Q: What does HSE06 hybrid DFT give for orthorhombic Sr<sub>2</sub>Ga<sub>2</sub>Bi (#65) ((001) in-plane biaxial strain of +3%)?
A: The atomic volume is 30.3 Å^3/atom.

Q: What does SevenNet-0 (machine-learned potential) give for tetragonal K<sub>2</sub>CdH<sub>4</sub> (#139)?
A: The atomic volume is 16.4 Å^3/atom.

Task: estimate the DFT (PBEsol) result for Ti2FeIr2PdZnGa (I212121) (-1.2% axial strain in the [100] direction).
Answer: atomic volume 13.6 Å^3/atom

Q: What does DFT (PBEsol) give for AuCu3-type PuAl<sub>3</sub>?
A: The atomic volume is 18.6 Å^3/atom.

Q: What does PET-MAD-S 1.6+D3(BJ) (machine-learned potential) give for trigonal SnZnTe<sub>2</sub> (#156)?
A: The atomic volume is 32.9 Å^3/atom.

Q: What does PET-OMat-S (machine-learned potential) give for Cd2RhAl3 (R-3m) (at 10 GPa)?
A: The atomic volume is 16.0 Å^3/atom.

Experiment gives unstrained Ag7Zr6F31 (R-3) a volume of 12.61 Å³/atom (diffraction).
Task: estimate the PET-OMat-S (machine-learned potential) result for rhombohedral Ag<sub>7</sub>Zr<sub>6</sub>F<sub>31</sub> (#148) (+1% axial strain in the [11-20] direction).
Answer: atomic volume 13.1 Å^3/atom

Task: estimate the r2SCAN meta-GGA result for monoclinic RbInI<sub>4</sub>O<sub>12</sub> (#5).
Answer: atomic volume 17.2 Å^3/atom

Q: What does HSE06 hybrid DFT give for rhombohedral Tl<sub>3</sub>WO<sub>3</sub>F<sub>3</sub> (#146) (at a pressure of 8 GPa)?
A: The atomic volume is 16.3 Å^3/atom.

Task: estimate the DFT (PBEsol) result for orthorhombic HfZr<sub>2</sub>N (#71) ((001) in-plane biaxial strain of +1.5%).
Answer: atomic volume 18.0 Å^3/atom

Task: estimate the HSE06 hybrid DFT result for tetragonal ordered Hf<sub>0.5</sub>Ti<sub>1.5</sub>N (#99).
Answer: atomic volume 12.9 Å^3/atom

Task: estimate the r2SCAN meta-GGA result for monoclinic Nb<sub>5</sub>Ag<sub>3</sub> (#12).
Answer: atomic volume 17.8 Å^3/atom

Q: What does r2SCAN+rVV10 give for ZrWS3Se (Pm) (+4.5% uniaxial strain along [001])?
A: The atomic volume is 21.2 Å^3/atom.

Task: estimate the r2SCAN meta-GGA result for tetragonal Mo<sub>3</sub>C<sub>2</sub> (#127).
Answer: atomic volume 11.0 Å^3/atom

Q: What does r2SCAN meta-GGA give for tetragonal Nb<sub>3</sub>W<sub>4</sub>Mo (#123) (-2% axial strain in the [110] direction)?
A: The atomic volume is 16.5 Å^3/atom.

Task: estimate the LDA+U result for BaSr2Ti3O9 (P4/mmm).
Answer: atomic volume 12.0 Å^3/atom

Q: What does PET-OMAD-S (machine-learned potential) give for orthorhombic V<sub>5</sub>B<sub>6</sub> (#65) ((001) in-plane biaxial strain of -1.2%)?
A: The atomic volume is 8.4 Å^3/atom.

Q: What does DFT (PBEsol) give for NaGaAsH (P63mc)?
A: The atomic volume is 18.3 Å^3/atom.

Task: estimate the r2SCAN+D3(BJ) result for monoclinic ordered SnS<sub>0.5</sub>Se<sub>1.5</sub> (#8) (Cm chemical order, 50% hetero-pairs).
Answer: atomic volume 32.1 Å^3/atom

Task: estimate the DFT (PBEsol) result for tetragonal RhPdNi<sub>2</sub>Ge<sub>2</sub> (#99) (+1.5% axial strain in the [100] direction).
Answer: atomic volume 13.1 Å^3/atom

Q: What does DFT (PBEsol) give for Pb5HgS6 (C2/m) (-1.6% biaxial strain in the (001) plane)?
A: The atomic volume is 24.4 Å^3/atom.

Q: What does r2SCAN meta-GGA give for In3Al2P5 (R-3m)?
A: The atomic volume is 18.8 Å^3/atom.

Q: What does DFT (PBEsol) give for tetragonal Hf<sub>4</sub>Nb<sub>4</sub>Mo (#139) (-2.4% axial strain in the [100] direction)?
A: The atomic volume is 18.7 Å^3/atom.

Task: estimate the DFT (PBEsol) result for cubic Zr<sub>6</sub>CuSn (#200) (-1% axial strain in the [111] direction).
Answer: atomic volume 20.3 Å^3/atom